First-principles data

## Ga3AlAs4 [I222], neutral Al vacancy, under +0.5% of biaxial strain in the (100) plane, 32-atom cell, from the pure elements
r2SCAN meta-GGA results
remark: doubtful: it includes the strain energy of another functional's geometry
energy of formation: 4.2 eV

## C40 tantalum disilicide [P6₄22], (0001) slab, 8.7 Å slab
DFT-LDA results
electronic DOS in a window of about ±0.2 eV centered on the Fermi energy: 0.740 states/eV per atom

## orthorhombic MgZnSnO₄ [Imma]
MACE-MPA-0 (machine-learned potential) results
transverse sound velocity v_t of the polycrystalline aggregate: 3.275 km s⁻¹
θ_D^el: 480.1 K

## monoclinic Cd₂Sn₂AsP₃ [C2]
r2SCAN meta-GGA results
volume: 26 Å³ per atom

## monoclinic Ga₃AlAs₃Sb [Cm], (010) slab, 4.1 Å slab
HSE06@PBE results
calculated lowest direct bandgap: 2.239 eV

## orthorhombic WSiGe [Pmmn]
r2SCAN meta-GGA results
electronic DOS in a window of about ±0.4 eV centered on the Fermi energy: 0.158 states/eV per atom

## tetragonal YRu₂Si₂ [I4/mmm], calcium replacing yttrium, sublattice concentration 1/5
DFT (PBE) results
electronic DOS in a window of about ±0.4 eV centered on the Fermi energy: 0.484 states/eV per atom

## monoclinic Co₅Cu [Cm]
MACE-MPA-0 (machine-learned potential) results
ΔE_f: 0.1 eV/atom

## orthorhombic GeS [Pnma], sheet, 2 layers
PBE0@PBE results
ionisation energy: 5.8 eV
observed: GeS (orthorhombic layered, Pnma): ionisation energy 5.74 eV (XPS)

## scheelite-type lead tungstate [I4₁/a], (001) slab, 6.1 Å slab
HSE06@PBE results
E_vac − E_CBM: 3.3 eV

## NbNi2Al [Fm-3m], (110) surface, 8.4 Å film
DFT (PBEsol) results
calculated band gap E_g: 0.0 eV
observed: bulk NbNi2Al (Fm-3m): band gap 0 eV (a metal, no gap)

## orthorhombic ordered In₀.₆Al₀.₄As [Imm2], (100) slab, 8.4 Å slab
PBE+D3 results
E_vac − E_CBM: 3.8 eV

## orthorhombic titanium monoselenide [Pnma], (100) slab, 12.8 Å slab
DFT-LDA results
electronic DOS in a window of about ±0.2 eV centered on the Fermi energy: 0.953 states/eV per atom

## triclinic Ge₂SnSiO₈ [P1]
DFT (PBE) results
calculated band gap E_g: 3.5 eV

## orthorhombic ordered W₀.₅Mo₁.₅N [Imm2], (100) slab, 6.3 Å slab
DFT (PBEsol) results
specific surface energy: 2.4 J m-2

## rhombohedral Al₂Bi₂Te₃ [R-3m], bromine replacing tellurium (3-fold site), sublattice concentration 1/12
DFT (PBEsol) results
electronic DOS in a window of about ±0.4 eV centered on the Fermi energy: 0.262 states/eV per atom

## trigonal Cd₅HgS₅Se [P31m], arsenic replacing sulfur (next to 4 Cd), with 6.67% arsenic
r2SCAN meta-GGA results
lattice parameter a: 7.260 Å
unit-cell parameter c: 6.892 Å
average distance from the dopant site to its 4 nearest neighbors: 2.596 Å
change in cell volume per atom: 0.639 %

## rhombohedral indium sulfide [R-3m], 2D slab, 1-layer-thick film
DFT-LDA results
cleavage energy E_cl: 0.2 J m-2

## Be3Te2S [Cc], Li substituting for Be (site 3 of 3), 1 in 18
r2SCAN meta-GGA results
ΔE_sub: 0.2 eV

## 6R-TaS2 [R3m]
DFT (PBEsol) results
remark: doubtful: it includes the strain energy of another functional's geometry
ΔE_f: -1.1 eV/atom
observed: TaS2 (phase not stated): formation enthalpy -354 kJ/mol, or -1.223 eV/atom (298.15 K)

## Ge2SiC [R3m], (11-20) surface, 7.1 Å film
PBE+D3(BJ) results
electronic DOS in a window of about ±0.2 eV centered on the Fermi energy: 0.226 states/eV per atom

## rhombohedral In₄P₂AsSb [R3m], magnesium replacing indium (next to 3 P and 1 Sb), sublattice concentration 1/16
DFT (PBE) results
remark: doubtful: the moment doesn't fit the electron count, so bands are partly filled on this k-mesh
net spin magnetic moment per cell: 0.630 μB
maximum local spin moment: 0.058 μB

## rhombohedral NiFe [R-3m]
DFT (PBEsol) results
ΔE_f: 0.0 eV/atom

## monoclinic ordered CdSe₀.₄Te₀.₆ [Cm], neutral selenium-on-tellurium antisite defect (site 2 of 3), 30-atom supercell, referenced to the pure elements
DFT (PBEsol) results
energy of formation: -0.3 eV